Computed values

SeS<sub>2</sub> (space group #5); HSE06+D3; calculated energy band gap 2.29 eV
Li<sub>2</sub>CrO<sub>4</sub> (space group #122); DFT-r2SCAN; cell volume per atom 11.5 A^3/atom; vs experiment: Li2CrO4 (R-3): volume = 12.68 Å³/atom (diffraction)
CsCuAu<sub>2</sub>Te<sub>2</sub> (space group #66); DFT-r2SCAN; formation enthalpy -0.41 eV per atom
BaNbO<sub>2</sub>N (space group #152); DFT-PBE; net magnetic moment μ 0.00 μB per atom
Co<sub>2</sub>AlB<sub>2</sub> (space group #65); DFT-PBE; largest atomic magnetic moment 0.18 Bohr magnetons; magnetization 0.10 T; unsigned degree of spin polarisation at E<sub>F</sub> 20 %; ferromagnetic stabilization energy relative to the lowest competing magnetic order 1 meV per magnetic atom
YAlO<sub>3</sub> (space group #167); DFT-r2SCAN; volumetric mass density 5.39 g/cm3; energy above the convex hull of competing phases 26 meV/atom; E<sub>coh</sub> 6.86 eV per atom; vs experiment: YAlO3 (perovskite, Pnma): density = 5.35 g/cm³ (from unit-cell volume)
marcasite-type OsP<sub>2</sub> (space group #58); DFT-r2SCAN; volumetric mass density 9.44 g/cm3; energy above the convex hull of competing phases -129 meV/atom; E<sub>coh</sub> 5.57 eV per atom; vs experiment: density = 9.531 g/cm³ (loellingite, 298 K)
K2AgNiF6 (space group P4/mbm); r2SCAN+U; largest atomic magnetic moment 1.72 Bohr magnetons; magnetization 0.00 T; ferromagnetic stabilization energy relative to the lowest competing magnetic order -60.3 meV per magnetic atom